Calculated properties

We ran SevenNet-l3i5 (machine-learned potential) on a neutral niobium vacancy defect in orthorhombic AuRuNb [Cmcm, #63] (36-atom host supercell, chemical potentials taken from the elemental phases) and found that its formation enthalpy is 2.43 eV. When a (100)-oriented orthorhombic AuSb surface [Pnma, #62] (12.3 Å thick layer) is calculated with MS-PBEl (remark: doubtful: it includes the strain energy of another functional's geometry), the surface energy σ is 0.64 J m⁻². When trigonal ordered Hf$_{0.25}$Zr$_{0.75}$S$_{1.75}$Se$_{0.25}$ [P3m1, #156] is calculated with PBE0-1/3, the theoretical widest band gap in the vicinity of the Fermi level is 2.472 eV and the theoretical ε(lowest unoccupied) − ε(highest occupied) is 2.472 eV. When Mn substituting for Nb in NbIr [P4/mmm] (1 in 16) is calculated with HSE06, the density of states N(E) averaged over approximately E$_{F}$ ± 0.4 eV is 0.518 states/eV per atom. When Ga substituting for V (4-fold site) in Sc2VO5 [I-4] (1 in 5) is calculated with PBEsol, the density of states N(E) averaged over approximately E$_{F}$ ± 0.4 eV is 0.219 states/eV per atom, the spin polarisation of the electronic states near the Fermi level is 95.20 %, the net μ$_{spin}$ per cell is 3 Bohr magnetons and the largest atomic spin magnetic moment is 0.595 Bohr magnetons. When monoclinic PbSe [C2/m, #12] is calculated with rev-vdW-DF2, the compression modulus is 23 GPa. In the lab, PbSe (Fm-3m) shows a bulk modulus of 54.1 GPa (298 K). We ran rMS-RPBEl on cubic TaGe [P2$_{1}$3, #198] and found that its density of states N(E) averaged over approximately E$_{F}$ ± 0.4 eV is 0.375 states/eV per atom. We ran HSE06 on a neutral Te-on-Zn antisite (next to 1 S and 3 Te) in Zn4STe3 [Amm2] (32-atom cell) and found that its average nearest-neighbor outward relaxation at the defect site is 0.285 Å and its largest displacement of a host atom is 0.666 Å. When a neutral Zn-on-Ta antisite in Ta2MoZn [P4/mmm] (32-atom cell, from the pure elements) is calculated with r2SCAN, the formation enthalpy is 1.12 eV. When gold incorporated on the indium sublattice in TlSe-type In$_{0.5}$Ga$_{0.5}$Te (12.5% Au doping) is calculated with B3PW91, the theoretical widest band gap in the vicinity of the Fermi level is 0.559 eV and the theoretical ε(lowest unoccupied) − ε(highest occupied) is 0.559 eV. When zinc incorporated on the cobalt sublattice (3-fold site) in cubic Co$_{21}$Mn$_{2}$B$_{6}$ [Fm$\bar{3}$m, #225] (sublattice concentration 1/21) is calculated with r2SCAN+rVV10 (remark: doubtful: it includes the strain energy of another functional's geometry), the energy of substitution is 0.39 eV. When Ta2VFe [Pm-3m] is calculated with PBEsol, the average volume per atom is 14.4 Å³/atom. When orthorhombic Al$_{2}$Ru$_{3}$B$_{2}$ [Cmmm, #65] is calculated with PET-MAD-S 1.6 (machine-learned potential), the E$_{form}$ is -0.52 eV per atom. When Cd2HgMg2S4Se [Imm2] is calculated with r2SCAN-L, the density of states N(E) averaged over approximately E$_{F}$ ± 0.4 eV is 0.140 states/eV per atom. When a (110)-oriented tetragonal InCuTiMg surface [P4mm, #99] (4.3 Å thick layer) is calculated with BEEF-vdW, the work function φ is 4.01 eV. We ran SCAN+rVV10 on a (110)-oriented cubic IrZrScMg surface [F$\bar{4}$3m, #216] (18.8 Å thick layer) (remark: doubtful: the cells may differ in a second way, such as a distortion that only some of them made, so their differences needn't come from the stated change) and found that its work function φ is 3.14 eV. We ran LDA on rhombohedral Ir$_{3}$Ca$_{2}$O$_{8}$ [R$\bar{3}$m, #166] and found that its density of states N(E) averaged over approximately E$_{F}$ ± 0.4 eV is 0.563 states/eV per atom. When a (110)-oriented tetragonal Pd$_{4}$Pt$_{4}$Fe surface [I4/mmm, #139] (5.8 Å thick layer) is calculated with PBEsol, the work function φ is 5.24 eV. We ran PBEsol on triclinic Ni$_{2}$Ba$_{6}$SiO$_{7}$ [P1, #1] (distant pair) (remark: doubtful) and found that its pair binding energy (negative = bound) is -3.699 eV. We ran r2SCAN on tetragonal Zr$_{4}$MgN$_{5}$ [I4/m, #87] and found that its density of states N(E) averaged over approximately E$_{F}$ ± 0.4 eV is 0.216 states/eV per atom. When a sheet of Ge2Si10H3 (with F for the outermost H) is calculated with sX-LDA, the VBM depth below vacuum is 7.47 eV. We ran HSE06 on a (001)-oriented tetragonal Zr$_{4}$ScN$_{4}$ surface [I4/m, #87] (4.5 Å thick layer) and found that its density of states N(E) averaged over approximately E$_{F}$ ± 0.2 eV is 0.349 states/eV per atom. When selenium incorporated on the tellurium sublattice (10-fold site) in orthorhombic La$_{2}$STe$_{2}$ [Cmc2$_{1}$, #36] (sublattice concentration 1/12) is calculated with r2SCAN, the energy of substitution is -0.64 eV. When a (110)-oriented triclinic WCuO$_{4}$ surface (6.9 Å thick layer) is calculated with PET-OMat-S (machine-learned potential) (remark: not the ground state), the surface energy σ is 0.79 J m⁻². We ran HSE06 on monoclinic ordered Mg$_{0.5}$Cd$_{0.5}$Te$_{0.25}$S$_{0.75}$ [Cm, #8] and found that its theoretical E$_{g}$ is 2.08 eV. We ran rVV10 on rhombohedral Bi$_{2}$Se$_{2}$Te [R3m, #160] and found that its average volume per atom is 31.9 Å³/atom. When Bi2Se2Te (R-3m) is measured, the volume is 29.43 Å³/atom (diffraction). When tantalum incorporated on the titanium sublattice in monoclinic PdCo$_{2}$Ti$_{8}$Sb$_{4}$ [C2, #5] (sublattice concentration 1/16) is calculated with vdW-DF3-opt2, the density of states N(E) averaged over approximately E$_{F}$ ± 0.4 eV is 0.950 states/eV per atom. We ran rev-vdW-DF2 on a (10$\bar{1}$1)-oriented trigonal SnTe$_{2}$ surface [P$\bar{3}$m1, #164] (9.3 Å thick layer) and found that its work function φ is 4.90 eV. We ran mTASK on scheelite VScO$_{4}$ and found that its theoretical E$_{g}$ is 3.46 eV. In the lab, VScO4 (I41/amd) shows an optical gap of 3.49 eV (77 K, lowest band of the luminescence excitation spectrum). When a neutral indium vacancy defect (site 6 of 6) in orthorhombic SnGa$_{2}$In$_{9}$ [Pmmm, #47] (supercell size: 24 atoms) is calculated with HISS, the density of states N(E) averaged over approximately E$_{F}$ ± 0.4 eV is 0.395 states/eV per atom. When a (101) thin film of AuTa (roughly 12 Å in thickness, corresponding to a {111} face of the cubic parent) is calculated with HSE06, the work function φ is 4.70 eV. When a neutral zinc vacancy defect in trigonal AlZn$_{2}$Y$_{3}$Mg$_{3}$ [P31m, #157] (27-atom host supercell, chemical potentials taken from the elemental phases) is calculated with MS0 (remark: doubtful: it includes the strain energy of another functional's geometry), the formation enthalpy is 1.74 eV.